Simulation summary

PBE run on Ga4ScAlN6 in Cm finished: average ε_∞ = 5.942, n_∞ (orientational average) = 2.438
optB88-vdW run on AlAg in P4/mmm finished: volume per atom = 17 Å³ per atom [lab value: AlAg (R-3m): volume 17.18 Å³/atom (diffraction)]
PBEsol run on Au1 Cu1 Sn1 in I4/mmm, neutral antisite Au on the Cu sublattice, 30-atom supercell finished: average displacement of first-nearest-neighbor atoms away from the defect site = 0.054 angstrom, max. displacement of host atoms = 0.136 angstrom
r2SCAN run on L12 Fe₃Pt(111) surface, thickness t = 8.6 Å finished: spin polarisation near the Fermi level = -64.33 %, maximum local spin moment = 3.172 μB
PET-OMat-S (machine-learned potential) run on As1 B1 In1 P1(112̄0) surface in P3m1, thickness t = 3.7 Å finished: E_surf = 0.2 J/m2
vdW-DF-C09 run on Si8 Ti3 Zr1 in Amm2 finished: mean density of states in a window of roughly ±0.4 eV centred on E_F = 0.291 states/eV per atom
r2SCAN run on 15R-zinc sulfide(112̄0) surface in R3m, thickness t = 3.8 Å finished: calculated E_g^dir = 3.466 eV [lab value: bulk ZnS (zincblende, F-43m): band gap 3.8 eV (direct)]
rev-vdW-DF2 run on Ag1 Au2 Sn1(112̄0) surface in P6̄m2, thickness t = 4.2 Å finished: workfunction = 4.6 eV
PBE+D3(BJ) run on Hf1 Pt1 Se4 in C2/m, 2D sheet, 1-layer finished: ΔH_f = -0.7 eV per atom
LDA run on Al1 In2 O6 Sc1 in R3 (remark: doubtful: it includes the strain energy of another functional's geometry) finished: ΔH_mix relative to ScAl₃O₆ (R3) and ScIn₃O₆ (R3) = 13.86 meV per atom
r2SCAN+D3(BJ) run on Mo1 S8 Ti2 W1 in Pm finished: volume per atom = 18 Å³ per atom
PBEsol run on Ge3N4 in I-43d finished: length of lattice vector a = 6.812 angstrom, calculated density = 5.755 g cm⁻³, mean nearest-neighbour (NN) spacing = 1.849 angstrom, average bond length from Ge to its 4 closest atoms = 1.849 angstrom [lab value: Ge3N4 (phase not stated): density 5.25 g/cm³ (300 K)]
MACE-MPA-0+D3(BJ) (machine-learned potential) run on Ga1 In1 Se2 in P3̄m1 finished: volume per atom = 28 Å³ per atom
PBEsol run on Ag2 Al3 Na1 O6 in C2/m finished: calculated density = 5.651 g cm⁻³, mean nearest-neighbour (NN) spacing = 2.069 angstrom, length of lattice vector a = 4.984 angstrom, unit-cell parameter b = 8.631 angstrom, lattice parameter c = 5.920 angstrom, β angle of the conventional unit cell = 106.4 degrees
PBEsol run on Al3 Cu1(010) surface in R3̄m, thickness t = 5.6 Å (remark: doubtful) finished: mean density of states in a window of roughly ±0.2 eV centred on E_F = 0.380 states/eV per atom
SevenNet-0 (machine-learned potential) run on Se1 Te1 W1 in Pm, neutral native W interstitial, 24-atom cell, chemical potentials of the pure elements (remark: doubtful: it includes the strain energy of another functional's geometry) finished: E_f = 3.6 eV
HSE06@PBE run on zinc-blende AlAs in F-43m, (110) surface, 6.0 Å film finished: calculated E_g^dir = 1.221 eV [lab value: bulk AlAs (F-43m): smallest direct gap 3.1 eV]
MACE-MPA-0+D3(BJ) (machine-learned potential) run on Se3 Te1 W2 in P3m1, Bi-on-W substitution (next to 6 Se), 1 in every 8 substituted finished: substitution energy E_sub = 3.1 eV
PBE+D3(BJ) run on AlCu in Pmmn, (001) surface, 15.5 Å film finished: calculated band gap = 0.0 eV [lab value: bulk AlCu (body-centered orthorhombic): band gap 0 eV (metallic, no gap)]
PBE+U run on LaFeO₃ (lanthanum ferrite) in R3̄c, Cd-on-La substitution, doped with 25% cadmium finished: mean density of states in a window of roughly ±0.4 eV centred on E_F = 0.101 states/eV per atom, spin polarisation near the Fermi level = 96.58 %, net spin magnetisation per cell = 19 μB, maximum local spin moment = 4.119 μB
LDA run on Mo2CuNiAl8 in P4/mmm finished: mean density of states in a window of roughly ±0.4 eV centred on E_F = 0.189 states/eV per atom
vdW-DF-C09 run on AlB2-type titanium diboride in P6/mmm, neutral Ti vacancy, 24-atom supercell finished: mean density of states in a window of roughly ±0.4 eV centred on E_F = 0.195 states/eV per atom
SevenNet-l3i5+D3(BJ) (machine-learned potential) run on Ca2Ti2MnO8 in C2/m, (110) surface, 15.6 Å film finished: E_surf = 1.1 J/m2
PBEsol run on Al1 Ru3 Si1 Y1 in P6̄m2, Ti-on-Y substitution, 1 in every 6 substituted finished: length of lattice vector a = 5.450 angstrom, lattice parameter c = 3.725 angstrom, average bond length at the dopant site (20 nearest neighbors) = 3.245 angstrom, relative change in mean atomic volume = -1.003 %
SevenNet-0 (machine-learned potential) run on N4 Nb1 Ta2 V1 in Amm2 finished: aggregate shear-wave velocity V_S = 3.491 km s⁻¹, Debye characteristic temperature from elastic data = 529.7 K
PET-OMat-S (machine-learned potential) run on MoN (molybdenum mononitride) in P6₃/mmc, neutral N vacancy, supercell of 32 atoms, under molybdenum-rich conditions finished: E_f = 0.2 eV
r2SCAN+rVV10 run on Mo4 S6 Se1 Te1 in Cm, neutral Mo vacancy (site 4 of 4), 24-atom cell, chemical potentials of the pure elements (remark: doubtful: it includes the strain energy of another functional's geometry) finished: E_f = 5.0 eV
WC run on MgSi2 in R-3m (remark: doubtful) finished: mean density of states in a window of roughly ±0.4 eV centred on E_F = 0.286 states/eV per atom
PBEsol run on CuPt-ordered Ga₂PAs(112̄0) surface in R3m, thickness t = 8.0 Å finished: ionization potential = 5.1 eV
AM05 run on Ba1 O9 Sn3 Sr2 in P3̄m1 (remark: doubtful: it includes the strain energy of another functional's geometry) finished: ΔH_mix relative to BaSnO₃ (Pm3̄m) and SrSnO₃ (Pm3̄m) = 1.192 meV per atom
SevenNet-0 (machine-learned potential) run on Ba2 O8 Ti3 Y1 in P4/mmm, neutral O vacancy (site 3 of 3), 28-atom cell, chemical potentials of the pure elements finished: E_f = 5.3 eV
PBEsol run on CsI₃ (cesium triiodide) in Pnma, (001) facet, thickness t = 5.2 Å finished: ionization potential = 6.0 eV